Computed values

| formula | space group | functional | V/N [Å³ per atom] | expt. |
|---|---|---|---|---|
| Si3 Sn1 | Cm | GFN1-xTB (tight binding) | 24.1 | - |
| Pb1 Sn3 Te4 | Cmmm | PET-OMat-S (machine-learned potential) | 33.6 | - |
| rhombohedral perovskite potassium niobate | - | SevenNet-l3i5 (machine-learned potential) | 13.7 | KNbO3 (P4mm): volume 12.98 Å³/atom (diffraction) |
| zinc-blende InSb | F-43m | GGA-PBEsol | 34.7 | volume 33.98 Å³/atom (diffraction) |
| Br1 Cl1 Fr1 K1 | P2/m | PET-MAD-S 1.6 (machine-learned potential) | 41.0 | - |
| C1 Hf3 Ta1 | Pm-3m | GGA-PBEsol | 17.7 | - |
| Ga3 Ru2 | I4/mmm | DFT-LDA | 13.4 | - |
| LaAlO₃ (lanthanum aluminate) | P6₃/mmc | r2SCANh | 13.5 | LaAlO3 (Pm-3m): volume 11.11 Å³/atom (diffraction) |